Relaxed structures from a DFT study of interstitial Ar in LaAlO3 (R-3c)

They can include metastable forms and reference structures, such as a clean host or a free molecule. Learned potentials proposed many of the starting structures, and made any amorphous part.

A periodic cell (Al16ArLa16O48), relaxed in r2SCAN with forces of up to 0.20 eV/Å left:
81
Lattice="-5.3688 3.0997 8.7405 -5.3688 -3.0997 -8.7405 0 -6.1993 8.7405" pbc="T T T"
La -5.361 -3.069 -5.431
Al -8.054 -1.555 -4.336
O -4.337 -2.093 -3.506
O -5.169 -4.668 -3.266
O -6.775 -2.448 -3.329
Al -5.424 -3.087 -2.192
Ar -2.723 -3.047 -2.149
O -6.795 -3.9 -1.207
La -5.358 -6.143 -1.094
La -8.04 -1.558 -1.116
O -5.459 -1.5 -1.112
O -4.36 -3.974 -0.783
La -2.675 -1.001 -0.731
Al -2.687 -4.659 0.03
Al -8.055 -4.604 -0.039
O -6.698 -5.501 1.007
O -9.396 -0.868 0.996
O -5.192 -7.742 1.13
O -7.904 -3.111 1.1
La -5.367 -3.089 1.099
O -2.554 -3.043 1.069
O -4.062 -0.771 1.109
O -6.723 -0.693 1.126
O -3.959 -5.388 1.195
O -1.343 -0.625 1.195
Al -8.058 -1.535 2.11
Al -5.324 -6.183 2.18
Al -2.679 -1.529 2.256
O -6.719 -7.016 3.221
La -8.042 -4.726 3.203
La -2.671 -4.659 3.245
O -5.504 -4.633 3.236
O -9.385 -2.419 3.186
O -4.011 -2.39 3.222
O -3.98 -6.807 3.309
O -6.678 -2.272 3.273
O -8.182 -0.001 3.26
La -5.371 0.02 3.262
O -2.834 0.036 3.283
O -1.34 -2.209 3.357
Al -2.686 -7.71 4.333
Al -5.302 -3.119 4.344
Al -0.038 -3.114 4.345
La -8.045 -2.006 5.127
O -6.419 0.847 5.155
O -9.355 -4.002 5.321
La -5.358 -6.192 5.444
O -3.989 -3.968 5.356
O -7.896 -6.218 5.486
O -6.665 -3.876 5.477
O -1.312 -3.806 5.521
O -5.237 -1.569 5.469
La -2.697 -1.502 5.475
O -2.55 -6.228 5.56
O -3.965 0.86 5.57
Al -2.68 -4.564 6.533
Al -8.058 -4.694 6.567
Al -5.329 0.017 6.551
O -9.425 -5.468 7.572
O -4.075 -5.36 7.636
O -8.187 -3.053 7.567
O -2.84 -3.029 7.6
O -5.585 1.607 7.63
O -6.746 -5.311 7.735
La -5.379 -3.078 7.654
O -3.978 -0.602 7.707
O -1.374 -5.236 7.793
O -6.422 -0.992 7.82
Al -10.686 -6.146 8.761
Al -5.435 -6.145 8.758
O -6.746 -2.432 9.803
La -5.379 0 9.782
La -8.052 -4.601 9.858
O -5.256 -4.627 9.87
La -2.699 -4.514 9.917
O -4.014 -2.256 9.876
Al -5.408 -3.076 10.927
O -6.762 -3.865 11.936
O -5.517 -1.517 11.975
O -4.032 -3.767 12.088
La -5.382 -3.132 14.196

A periodic cell (Al16ArLa16O48, charge +2), relaxed in r2SCAN with forces of up to 0.13 eV/Å left:
81
Lattice="-5.3688 3.0997 8.7405 -5.3688 -3.0997 -8.7405 0 -6.1993 8.7405" pbc="T T T"
La -5.276 -3.136 -5.595
Al -5.334 -6.16 -4.325
O -5.755 -2.224 -3.413
O -5.144 -4.641 -3.186
O -7.161 -2.384 -3.188
Ar -3.544 -2.362 -2.939
Al -5.458 -3.301 -1.91
O -6.855 -4.042 -1.187
La -5.339 -6.239 -1.05
O -5.527 -1.688 -0.977
La -8.087 -1.544 -1.039
O -4.151 -3.927 -0.848
La -2.469 -1.413 -0.722
Al -8.043 -4.672 0.028
Al -5.335 -0.035 -0.02
O -6.581 -5.423 1.04
O -5.208 -7.727 1.093
O -7.925 -3.053 1.055
O -2.505 -3.059 1.136
O -3.94 -0.782 1.063
O -9.296 -0.746 1.05
La -5.347 -3.098 1.177
O -6.615 -0.68 1.221
O -1.242 -0.705 1.223
O -3.83 -5.434 1.271
Al -5.298 -6.212 2.223
Al -7.994 -1.518 2.195
Al -2.648 -1.522 2.281
O -6.762 -7.013 3.203
O -4.035 -2.356 3.223
O -9.398 -2.333 3.205
La -8.018 -4.659 3.267
O -5.405 -4.666 3.318
La -2.619 -4.585 3.27
O -6.718 -2.344 3.334
O -8.095 0.02 3.336
La -5.314 0.006 3.254
O -2.798 0.025 3.291
O -4.059 -7.022 3.446
O -1.353 -2.242 3.427
Al -5.311 -3.091 4.363
O -6.483 0.924 5.208
O -2.463 -6.133 5.33
O -7.964 -6.14 5.394
La -5.366 -6.022 5.447
O -9.285 -3.885 5.379
O -3.938 -3.875 5.41
La -7.919 -1.799 5.428
O -5.286 -1.532 5.437
O -6.61 -3.846 5.545
La -2.742 -1.602 5.487
O -1.244 -3.786 5.618
O -4.005 0.853 5.579
Al -5.388 0.041 6.527
Al -8.028 -4.679 6.55
Al -2.636 -4.676 6.555
O -6.875 -0.685 7.441
O -4.02 -5.606 7.489
O -9.404 -5.448 7.565
O -8.093 -3.11 7.649
O -6.723 -5.448 7.68
O -2.813 -3.187 7.735
La -5.309 -3.089 7.657
O -4.133 -0.8 7.748
O -5.417 1.554 7.715
O -1.342 -5.409 7.752
Al -8.01 -1.521 8.739
Al -10.653 -6.162 8.753
O -6.507 -2.226 9.628
La -7.984 -4.625 9.734
O -5.174 -4.593 9.71
La -2.65 -4.594 9.867
La -5.28 -0.018 9.861
O -3.884 -2.254 9.985
Al -5.314 -3.047 10.859
O -6.744 -3.808 11.672
O -5.454 -1.512 12.029
O -4.123 -3.842 12.067
Al -7.793 -4.483 12.863
Al -2.787 -4.584 13.051
La -5.311 -3.057 14.208

A periodic cell (Al16ArLa16O48, charge +1, atomic moments summing to 0.9 μB), relaxed in r2SCAN with forces of up to 0.29 eV/Å left:
81
Lattice="-5.3688 3.0997 8.7405 -5.3688 -3.0997 -8.7405 0 -6.1993 8.7405" pbc="T T T"
La -5.299 -3.142 -5.546
Al -5.35 -6.182 -4.341
O -5.375 -2.057 -3.554
O -5.192 -4.62 -3.268
O -7.169 -2.527 -3.051
Ar -3.329 -2.484 -2.82
Al -5.582 -3.181 -2.081
La -5.349 -6.177 -1.063
O -6.789 -4.098 -1.136
La -8.093 -1.534 -1.051
O -5.548 -1.645 -0.986
O -4.187 -3.906 -0.917
La -2.5 -1.344 -0.69
Al -8.051 -4.664 0.025
Al -2.669 -4.595 -0.038
Al -5.354 -0.009 -0.007
O -7.927 -3.036 1.032
O -5.206 -7.695 1.061
O -6.638 -5.438 1.089
La -5.357 -3.11 1.101
O -2.514 -3.034 1.098
O -3.973 -0.768 1.1
O -9.328 -0.748 1.075
O -3.89 -5.365 1.224
O -1.286 -0.652 1.233
O -6.649 -0.635 1.224
Al -5.302 -6.211 2.22
Al -8.003 -1.521 2.191
Al -2.661 -1.533 2.293
O -6.739 -7.051 3.209
La -2.641 -4.612 3.25
O -9.381 -2.397 3.197
O -4.023 -2.403 3.21
O -3.971 -6.965 3.336
La -8.004 -4.698 3.264
O -5.42 -4.683 3.327
O -6.708 -2.35 3.311
La -5.312 0.009 3.264
O -1.341 -2.29 3.367
O -8.115 -0.012 3.375
O -2.798 -0.022 3.359
Al -5.309 -3.101 4.347
Al -2.723 1.551 4.399
O -6.442 0.937 5.185
O -2.481 -6.145 5.337
O -7.923 -6.159 5.416
O -9.308 -3.903 5.397
O -3.956 -3.887 5.422
La -7.938 -1.848 5.387
O -5.273 -1.525 5.41
La -5.353 -6.037 5.472
O -6.632 -3.831 5.538
La -2.738 -1.618 5.497
O -1.273 -3.766 5.61
O -4.056 0.921 5.597
Al -5.396 0.042 6.528
Al -8.031 -4.686 6.566
Al -2.642 -4.67 6.559
O -6.831 -0.747 7.446
O -4.009 -5.595 7.522
O -9.389 -5.485 7.568
O -6.712 -5.4 7.693
O -1.335 -5.392 7.74
O -8.125 -3.113 7.653
La -5.336 -3.071 7.661
O -4.106 -0.786 7.721
O -2.837 -3.187 7.75
O -5.451 1.541 7.757
Al -10.66 -6.143 8.762
O -5.163 -4.568 9.71
O -6.564 -2.239 9.665
La -8.014 -4.607 9.756
La -2.65 -4.569 9.898
La -5.299 -0.02 9.858
O -3.926 -2.211 9.977
Al -5.316 -3.057 10.874
O -6.709 -3.865 11.697
O -4.057 -3.849 12.06
O -5.469 -1.554 12.057
Al -7.813 -4.502 12.879
La -5.313 -3.072 14.209

A periodic cell (Al16ArLa16O48), relaxed in r2SCAN:
81
Lattice="-5.3688 3.0997 8.7405 -5.3688 -3.0997 -8.7405 0 -6.1993 8.7405" pbc="T T T"
La -5.291 -3.149 -5.403
Al -8.046 -1.545 -4.307
O -6.704 -2.452 -3.355
O -4.025 -2.317 -3.293
O -5.278 -4.707 -3.203
Al -5.389 -3.08 -2.16
O -5.569 -1.519 -1.16
La -5.404 -6.189 -1.112
La -8.04 -1.571 -1.08
La -2.673 -1.532 -1.117
O -6.682 -3.771 -1.022
O -4.041 -3.722 -1.012
Al -8.017 -4.608 -0.019
Al -2.75 -4.605 0.006
Al -10.69 -0.02 -0.03
Al -5.381 -0.037 -0.026
O -6.725 -5.581 1.032
O -9.388 -0.903 0.996
O -4.008 -0.88 1.019
O -6.737 -0.802 1.035
O -4.033 -5.439 1.058
O -7.917 -3.121 1.142
La -5.389 -3.066 1.06
O -1.3 -0.814 1.113
O -5.246 -7.844 1.218
O -2.582 -3.172 1.175
Al -8.037 -1.552 2.138
Al -5.313 -6.171 2.193
Al -2.679 -1.615 2.188
La -8.055 -4.64 3.224
O -5.449 -4.588 3.176
O -8.144 0.06 3.184
O -6.659 -6.994 3.328
O -3.997 -6.843 3.343
La -2.65 -4.664 3.282
O -9.387 -2.312 3.274
O -4.009 -2.344 3.269
O -6.704 -2.199 3.307
O -1.319 -2.221 3.347
La -5.365 0.002 3.255
O -2.744 0.001 3.263
Al -5.363 -3.099 4.295
O -9.408 -4.013 5.343
O -6.712 0.686 5.346
O -4.052 -3.956 5.431
O -1.312 -3.968 5.368
O -6.767 -3.844 5.378
La -8.141 -1.48 5.353
O -5.324 -1.538 5.439
La -2.676 -1.545 5.434
La -5.36 -6.204 5.471
O -2.497 -6.237 5.457
O -4.02 0.788 5.457
O -7.948 -6.264 5.56
Al -8.105 -4.673 6.514
Al -2.628 -4.677 6.474
Al -5.364 0.073 6.513
La -5.843 -2.832 7.308
O -2.367 -2.834 7.291
O -4.015 -5.854 7.359
O -8.2 -2.98 7.483
O -5.456 1.63 7.538
O -6.763 -0.703 7.597
O -9.392 -5.391 7.654
O -6.684 -5.232 7.692
O -4.055 -0.7 7.689
O -1.366 -5.305 7.761
Ar -3.961 -3.889 8.551
O -6.71 -2.434 9.683
La -7.991 -4.654 9.818
La -5.349 -0.032 9.829
O -4.014 -2.04 10.019
O -5.487 -4.84 10.083
La -2.287 -4.868 10.163
Al -5.364 -3.093 10.911
O -5.505 -1.502 11.929
O -6.711 -3.825 12.01
O -3.984 -3.776 12.075
Al -8.028 -4.61 13.085
Al -5.38 -0.035 13.09
La -5.371 -3.089 14.141

A periodic cell (Al40ArLa40O120), relaxed in r2SCAN:
201
Lattice="-2.6844 -4.6495 13.1107 8.0532 7.7492 8.7405 -13.4219 1.5498 4.3702" pbc="T T T"
O -1.326 2.215 3.223
La -5.375 0.007 3.286
O -2.841 -0.006 3.327
La -0.014 -0.004 3.293
O 1.357 2.451 3.343
Al -2.684 1.545 4.396
Al -8.055 1.558 4.351
O -6.739 0.67 5.419
O -1.357 0.674 5.425
La -2.671 -1.556 5.488
O -9.414 0.886 5.52
O -4.05 0.885 5.514
O 1.327 0.881 5.528
La -5.366 3.095 5.462
O -2.529 3.094 5.466
La -0.028 3.102 5.473
O 2.885 3.09 5.46
Al -5.347 -0.008 6.553
Al 0.002 -0.003 6.564
Al -2.704 4.65 6.561
Al 2.592 4.647 6.555
O 1.227 3.798 7.538
O -6.703 -0.861 7.594
O -1.33 -0.883 7.59
La -8.028 1.41 7.551
O -10.943 1.546 7.639
O -5.494 1.528 7.633
O -9.378 3.711 7.551
O -4.006 3.761 7.594
O -6.668 3.891 7.624
O -4.001 -0.676 7.705
O -9.376 -0.649 7.711
La -2.672 1.541 7.652
O -0.17 1.537 7.665
O -1.369 3.977 7.714
O 3.691 3.745 7.965
La 5.395 6.723 8.017
Al -2.676 -1.556 8.746
Al -10.795 3.076 8.724
Al -5.3 3.061 8.719
Al -0.015 3.105 8.739
La -8.055 4.149 9.499
O -9.395 2.162 9.732
O -1.344 -2.41 9.78
O -13.264 0.007 9.825
La -10.751 -0.019 9.837
La -5.355 0.003 9.825
O -2.52 -0.005 9.839
La 0.007 0.003 9.828
O -4.015 2.209 9.771
O 1.358 2.243 9.76
O -6.677 2.297 9.849
O -5.241 4.625 9.829
O 0.153 4.646 9.842
La -2.669 4.667 9.845
O -1.319 6.873 9.77
O -4.036 -2.231 9.881
O -7.886 -0.047 9.869
O -1.341 2.418 9.891
La 2.679 4.633 9.851
O 3.982 6.965 9.873
O 1.319 7.083 9.88
O -3.919 7.055 9.951
O 6.702 7.147 9.951
Al -5.377 -3.028 10.898
Al -2.672 1.554 10.928
Ar -8.114 6.237 10.919
Al -5.303 6.201 10.925
Al 0.016 6.203 10.922
Al -8.049 1.479 10.959
Al 5.363 6.197 11.004
La -8.068 -1.553 12.031
O -0.163 -1.551 12.028
La -13.43 -1.549 12.029
O -10.902 -1.549 12.024
O -5.536 -1.498 11.983
La -2.674 -1.525 12.019
O -9.392 0.676 11.969
O -3.996 0.677 11.976
O 1.348 0.67 11.95
La -10.745 3.13 12.032
O -8.191 3.115 11.967
La -5.355 3.094 12.041
O -2.828 3.109 12.01
La -0.005 3.095 12.014
O 2.51 3.097 12.027
O -1.268 5.313 11.998
O 4.049 5.315 11.969
O -3.9 5.572 12.04
La -2.665 7.746 12.012
O -5.566 7.77 12.033
O -0.157 7.761 12.014
O -4.019 -3.699 12.127
O -12.084 0.854 12.076
O -6.705 0.887 12.108
O -1.322 0.883 12.067
O 1.386 5.571 12.067
O -6.404 5.178 12.203
Al -10.748 0.006 13.112
Al -5.368 0.018 13.109
Al -0.005 0.01 13.111
Al -2.673 4.653 13.11
Al 2.687 4.662 13.1
Al -8.06 4.61 13.165
O -4.05 -0.897 14.145
O 4.018 3.795 14.123
O -4.042 8.402 14.146
La -10.751 -3.09 14.204
O -7.939 -3.076 14.224
O -2.473 -3.09 14.219
O -9.423 -0.868 14.154
O -1.379 -0.652 14.238
O -10.585 1.547 14.209
O -5.196 1.536 14.226
La -8.065 1.556 14.231
La -2.678 1.552 14.209
O 0.163 1.563 14.189
La 2.684 1.576 14.196
O -6.776 3.712 14.235
O -1.389 3.749 14.168
O -4.076 3.992 14.229
O 1.291 4.023 14.21
O -7.916 6.247 14.166
La -5.372 6.174 14.178
O -2.503 6.189 14.225
La 0.004 6.175 14.176
O 2.858 6.204 14.211
La -5.401 -2.949 14.311
O -12.094 -0.664 14.267
O -6.721 -0.691 14.261
O -9.337 3.899 14.365
Al -13.425 -1.544 15.292
Al -8.08 -1.538 15.305
Al -2.669 -1.538 15.299
Al -10.732 3.093 15.309
Al -5.373 3.094 15.309
Al 0.001 3.111 15.283
Al -2.702 7.741 15.296
O -14.743 -2.426 16.332
O -9.375 -2.427 16.347
O 3.984 2.296 16.251
O 1.425 2.513 16.338
O -12.065 -2.217 16.434
O -6.686 -2.219 16.436
La -10.75 0.012 16.371
O -8.225 0 16.386
La -5.378 0.031 16.421
O -2.87 0.013 16.371
La -0.006 0.022 16.406
O -6.674 2.19 16.376
O -1.294 2.21 16.369
O -3.986 2.452 16.424
La -8.054 4.627 16.401
O -5.532 4.641 16.406
La -2.697 4.652 16.386
O -0.182 4.668 16.368
La 2.692 4.652 16.361
O 5.213 4.656 16.384
O -3.996 6.857 16.354
O -6.691 7.068 16.445
O -9.397 2.402 16.482
Al 2.68 1.596 17.42
Al -16.039 -3.065 17.507
Al -8.061 1.541 17.497
Al -2.704 1.551 17.485
Al -5.368 6.194 17.484
Al -0.004 6.186 17.486
O 0.975 1.044 18.326
O -10.584 -1.544 18.539
O -6.758 0.635 18.527
O -12.103 0.681 18.522
O -4.052 5.326 18.532
O 1.331 5.312 18.488
La -13.404 -1.541 18.563
O -1.498 0.627 18.568
O -9.418 0.882 18.633
O -4.112 0.895 18.597
O -7.883 3.106 18.572
La -5.367 3.109 18.582
O -2.55 3.1 18.579
La -0.021 3.116 18.552
O 2.816 3.071 18.64
O -6.721 5.534 18.645
O -1.379 5.532 18.621
Al -10.735 0.005 19.603
Al -2.699 4.649 19.668
Al -8.06 4.659 19.66
La -8.05 1.567 20.747
O -4.028 3.779 20.705
O -10.876 1.511 20.798
La -2.704 1.536 20.751
O -5.527 1.554 20.758
O -0.106 1.566 20.762
O 1.313 3.91 20.757
O -6.725 3.961 20.837
O -1.351 3.982 20.816
Al -5.356 3.097 21.86
Al -0.065 3.137 21.875
O -9.076 2.42 22.649
La -8.052 4.613 22.935
O -5.198 4.663 22.936

A periodic cell (Al40ArLa40O120, charge +2), relaxed in r2SCAN:
201
Lattice="-2.6844 -4.6495 13.1107 8.0532 7.7492 8.7405 -13.4219 1.5498 4.3702" pbc="T T T"
O -1.365 2.209 3.205
La -5.394 0.002 3.295
O -2.873 -0.014 3.326
La 0.003 -0.007 3.297
O 1.325 2.448 3.387
Al -8.063 1.543 4.376
Al -2.721 1.535 4.376
O -6.713 0.711 5.405
O -1.345 0.696 5.406
O -2.565 3.102 5.436
La -2.698 -1.548 5.489
La -0.109 2.973 5.464
La -5.384 3.092 5.458
O 2.921 3.085 5.548
O -9.385 0.891 5.579
O -4.034 0.876 5.562
O 1.342 0.892 5.585
Al -10.742 0.013 6.566
Al -5.386 0.005 6.556
Al -0.019 -0.027 6.578
Al 2.564 4.423 6.842
O -1.372 -0.924 7.546
O -6.748 -0.875 7.551
La -8.06 1.525 7.629
O 1.23 3.613 7.575
O -9.408 3.787 7.582
O -4.053 3.765 7.565
O -9.43 -0.699 7.729
O -4.062 -0.72 7.724
O -5.538 1.521 7.678
La -2.72 1.532 7.663
O -0.241 1.475 7.713
O -10.922 1.552 7.689
O -6.728 3.924 7.71
O -1.378 3.946 7.693
O 3.955 3.924 7.843
O 2.421 6.057 7.776
La 5.554 6.31 8.008
Al -8.059 -1.522 8.737
Al -5.352 3.076 8.731
Al -2.688 -1.557 8.753
Al -10.74 3.115 8.775
Al -0.051 3.066 8.764
O -1.324 -2.387 9.777
O -13.238 0.033 9.81
La -10.75 -0.009 9.836
O -7.889 0 9.819
La -5.372 -0.015 9.846
O -2.512 0.027 9.793
La -0.012 -0.014 9.841
O -9.368 2.223 9.761
O -4.021 2.248 9.773
O 1.333 2.229 9.789
La -7.969 4.435 9.811
La -2.708 4.648 9.84
O -5.239 4.651 9.814
O 0.149 4.669 9.807
O -1.323 6.926 9.78
O 4.05 6.916 9.801
O -6.69 2.392 9.922
O -1.357 2.454 9.946
La 2.656 4.642 9.925
O -4.004 -2.195 9.966
O -3.96 7.055 9.968
O 1.353 7.096 9.973
O 6.739 7.088 9.967
Al -8.057 1.505 10.937
Al -2.695 1.542 10.925
Al -5.378 6.215 10.902
Al -0.018 6.197 10.943
Al 5.356 6.204 11.018
O -4.051 0.64 11.916
O -9.421 0.658 11.934
O 1.329 0.657 11.941
O -1.39 5.311 11.917
O 3.971 5.336 11.923
O -6.807 5.401 11.868
La -13.429 -1.551 12.036
La -8.066 -1.55 12.049
O -0.162 -1.569 12.05
La -2.689 -1.548 12.027
O -8.215 3.079 12.025
La -5.362 3.093 12.029
La -0.03 3.096 12.021
La -2.692 7.736 12.024
O -4.045 -3.822 12.119
O -10.906 -1.582 12.05
O -5.581 -1.607 12.057
O -12.103 0.83 12.101
O -6.737 0.827 12.089
O -1.361 0.844 12.079
La -10.747 3.013 12.056
O -2.872 3.065 12.06
O 2.503 3.077 12.052
O -4.087 5.466 12.098
O 1.29 5.467 12.112
O -5.489 7.746 12.073
O -0.186 7.712 12.076
Al -10.747 -0.023 13.124
Al -5.383 -0.012 13.108
Al -0.011 -0.006 13.085
Al -2.695 4.644 13.11
Al -8.064 4.652 13.116
Al 2.676 4.653 13.13
O -7.882 -3.084 14.14
O -9.391 -0.861 14.137
O -4.04 -0.885 14.115
La 2.679 1.556 14.11
O -6.679 3.82 14.088
O -1.322 3.803 14.137
O 4.086 3.856 14.08
O -2.498 -3.079 14.212
La -5.388 -3.046 14.241
La -8.059 1.544 14.207
O -10.575 1.552 14.184
O -5.201 1.567 14.155
La -2.703 1.55 14.189
O 0.156 1.556 14.189
O -7.857 6.223 14.236
La -5.321 6.176 14.23
O -2.529 6.22 14.18
La -0.009 6.189 14.203
O 2.823 6.222 14.185
O -3.999 8.467 14.153
O -12.065 -0.678 14.308
O -6.715 -0.667 14.301
O -1.354 -0.667 14.275
O -9.364 3.954 14.324
O -4.016 3.993 14.298
O 1.377 3.953 14.338
Al -8.075 -1.558 15.293
Al -13.417 -1.546 15.307
Al -2.71 -1.541 15.302
Al -10.748 3.086 15.292
Al -5.396 3.107 15.272
Al -0.007 3.082 15.317
La 0.001 -0.048 16.225
O -9.419 -2.455 16.288
O -14.771 -2.411 16.315
O -2.931 0.02 16.345
O -6.747 2.199 16.255
O -1.394 2.202 16.311
O -4.055 6.875 16.292
O -6.742 -2.264 16.443
La -10.747 -0.013 16.392
O -8.248 -0.029 16.415
La -5.419 0.004 16.396
O -4.092 2.459 16.409
La -8.062 4.648 16.384
O -0.185 4.633 16.421
O 5.186 4.621 16.433
O -5.571 4.656 16.399
La -2.715 4.669 16.375
La 2.687 4.703 16.375
O -12.098 -2.264 16.464
O -9.429 2.386 16.458
O 1.319 2.358 16.529
O -6.745 7.073 16.511
Al 2.925 1.687 17.238
Al -2.849 1.611 17.39
Al -16.049 -3.062 17.516
Al -8.072 1.549 17.472
Al -5.379 6.215 17.496
O 2.945 3.15 18.439
O -10.583 -1.522 18.547
O -12.09 0.702 18.527
O -6.778 0.674 18.523
O -0.538 0.819 18.465
O -7.843 3.143 18.482
O -2.569 3.148 18.512
O -4.014 5.374 18.499
O 1.363 5.352 18.493
La -13.406 -1.565 18.578
O -4.2 0.943 18.581
La -5.392 3.125 18.57
La -0.092 3.297 18.554
O -1.951 0.636 18.65
O -9.415 0.912 18.671
O -1.322 5.521 18.674
O -6.67 5.556 18.698
Ar 1.685 0.848 18.876
Al -8.023 4.679 19.62
Al -10.733 0.011 19.672
Al -5.404 -0.003 19.657
Al 2.692 4.626 19.655
Al -2.72 4.651 19.669
O -9.373 3.798 20.448
O 1.33 3.661 20.61
La -8.017 1.526 20.723
O -4.062 3.773 20.672
O -5.538 1.524 20.804
O -10.902 1.56 20.82
La -2.784 1.574 20.82
O -6.745 3.93 20.835
O -1.367 3.908 20.807
Al -0.018 3.055 21.846
Al -5.385 3.104 21.866
O -9.229 2.362 22.726
O -5.22 4.673 22.926
La -2.695 4.643 22.956
La -7.997 4.664 22.961

A periodic cell (Al40ArLa40O120, charge +1, atomic moments summing to 0.9 μB), relaxed in r2SCAN:
201
Lattice="-2.6844 -4.6495 13.1107 8.0532 7.7492 8.7405 -13.4219 1.5498 4.3702" pbc="T T T"
O -1.352 2.189 3.211
O -2.874 -0.026 3.344
La 0.008 -0.012 3.306
O 1.335 2.39 3.333
Al -8.057 1.542 4.376
Al -2.713 1.529 4.385
Al -13.352 1.589 4.408
O -6.715 0.71 5.419
O -1.352 0.676 5.418
O -2.558 3.099 5.435
La -2.691 -1.557 5.497
La -0.089 2.979 5.469
La -5.376 3.087 5.458
O 2.84 3.1 5.481
O -9.386 0.893 5.578
O -4.036 0.881 5.564
O 1.338 0.876 5.573
Al -10.741 -0.002 6.571
Al -5.375 -0.002 6.557
Al -0.01 -0.03 6.581
Al -2.717 4.64 6.55
Al 2.437 4.546 6.669
O -6.738 -0.88 7.552
O -1.36 -0.929 7.554
La -8.052 1.492 7.613
O 1.281 3.613 7.637
O -4.035 3.747 7.572
O -9.386 3.755 7.588
O -9.416 -0.713 7.717
O -4.049 -0.727 7.72
O -10.905 1.523 7.707
O -5.524 1.508 7.685
La -2.708 1.528 7.665
O -0.226 1.478 7.714
O -6.713 3.898 7.693
O -1.362 3.944 7.683
O 2.433 6.117 7.739
O 3.877 3.896 7.809
La 5.538 6.393 8.054
Al -8.054 -1.535 8.741
Al -5.335 3.066 8.729
Al -2.68 -1.561 8.757
Al -10.754 3.1 8.762
Al -0.045 3.071 8.766
O -1.316 -2.379 9.787
O -13.233 0.02 9.811
La -10.742 -0.014 9.844
O -7.895 0.001 9.81
La -5.361 -0.015 9.847
O -2.515 0.026 9.793
La -0.003 -0.012 9.842
O -9.37 2.232 9.777
O -4.021 2.245 9.787
O 1.315 2.216 9.82
La -7.983 4.325 9.772
O -5.244 4.647 9.804
La 2.654 4.629 9.845
La -2.702 4.655 9.84
O 0.143 4.67 9.815
O -1.304 6.937 9.787
O 4.038 6.933 9.823
O -6.676 2.356 9.919
O -1.366 2.459 9.935
O -3.994 -2.209 9.965
O -3.907 7.04 10.009
O 1.355 7.1 9.968
O 6.741 7.107 9.991
Al -8.056 1.483 10.948
Al -2.689 1.544 10.931
Al -5.375 6.216 10.899
Al -0.008 6.197 10.941
Al 5.351 6.198 11.033
O -6.812 5.394 11.844
O -9.408 0.641 11.938
O -4.035 0.635 11.927
O -1.39 5.313 11.92
O 3.975 5.322 11.913
La -13.422 -1.554 12.04
La -2.679 -1.54 12.037
O 1.351 0.636 11.954
La -10.748 3.083 12.047
O -8.201 3.069 12.024
La -5.359 3.104 12.034
La -0.021 3.099 12.02
La -2.68 7.734 12.031
La 2.661 7.743 12.032
O -4.033 -3.816 12.121
O -10.915 -1.576 12.051
La -8.059 -1.552 12.056
O -5.551 -1.596 12.069
O -0.156 -1.577 12.062
O -12.096 0.832 12.098
O -6.725 0.823 12.087
O -1.339 0.845 12.059
O -2.863 3.061 12.073
O 2.507 3.069 12.052
O -4.097 5.448 12.107
O 1.299 5.476 12.107
O -5.49 7.741 12.092
O -0.174 7.712 12.081
Al -10.744 -0.012 13.123
Al -5.375 -0.003 13.116
Al -0.009 -0.005 13.097
Al -2.694 4.641 13.116
Al -8.081 4.675 13.08
Al 2.683 4.651 13.112
O -9.395 -0.86 14.145
La 2.675 1.561 14.122
O -6.685 3.832 14.096
O -1.319 3.813 14.144
O 4.092 3.856 14.078
La -10.746 -3.103 14.217
O -7.884 -3.073 14.159
O -2.506 -3.068 14.188
O -4.049 -0.867 14.156
O -10.567 1.56 14.178
La -8.059 1.554 14.209
O -5.201 1.58 14.152
La -2.69 1.555 14.217
O 0.156 1.564 14.176
O -7.87 6.238 14.213
La -5.326 6.167 14.228
O -2.532 6.225 14.171
La -0.004 6.178 14.201
O 2.833 6.222 14.178
O -4.002 8.473 14.171
La -5.39 -3.02 14.261
O -12.064 -0.668 14.312
O -6.717 -0.658 14.301
O -1.378 -0.657 14.256
O -9.368 3.963 14.312
O -4.013 3.994 14.312
O 1.371 3.97 14.315
Al -8.071 -1.551 15.301
Al -2.701 -1.551 15.304
Al -13.413 -1.546 15.31
Al -10.742 3.083 15.296
Al -5.38 3.099 15.285
Al 0.005 3.08 15.318
O -9.408 -2.456 16.3
O -14.759 -2.42 16.317
La -0.013 -0.059 16.268
O -6.726 2.186 16.267
O -1.392 2.209 16.297
O -4.052 6.856 16.292
O -6.726 -2.26 16.442
La -10.748 -0.008 16.396
O -8.249 -0.03 16.419
La -5.394 0.012 16.413
O -2.883 -0.019 16.4
O -9.405 2.394 16.447
O -4.048 2.423 16.421
La -8.067 4.647 16.373
O -5.563 4.634 16.414
La -2.693 4.631 16.389
O -0.163 4.629 16.426
O 5.199 4.618 16.435
La 2.69 4.69 16.368
O -12.087 -2.267 16.457
O 1.378 2.387 16.464
O -6.742 7.051 16.506
Al 2.911 1.688 17.245
Al -8.069 1.545 17.474
Al -2.775 1.546 17.477
Al -5.37 6.2 17.498
O -0.092 1.001 18.3
O -10.582 -1.523 18.539
O -12.097 0.695 18.543
O -6.794 0.656 18.535
O -7.838 3.139 18.485
O -2.547 3.113 18.549
O 2.904 3.13 18.471
O -4.004 5.353 18.498
O 1.382 5.377 18.507
La -13.403 -1.563 18.583
O -4.238 0.955 18.57
La -5.378 3.117 18.565
La -0.043 3.27 18.58
O -9.425 0.916 18.662
O -6.663 5.55 18.705
O -1.329 5.53 18.673
O -1.911 0.518 18.783
Ar 1.992 0.64 18.994
Al -8.018 4.671 19.624
Al -10.731 0.009 19.67
Al -2.707 4.648 19.676
Al 2.701 4.64 19.663
O -9.381 3.814 20.45
La -8.019 1.531 20.718
O 1.34 3.717 20.657
O -4.059 3.774 20.676
O -10.875 1.545 20.837
O -5.533 1.516 20.814
La -2.775 1.574 20.8
O -6.743 3.916 20.846
O -1.361 3.948 20.829
Al -5.373 3.099 21.875
Al -0.027 3.079 21.856
O -9.092 2.436 22.666
O -5.216 4.682 22.92
La -7.994 4.658 22.961
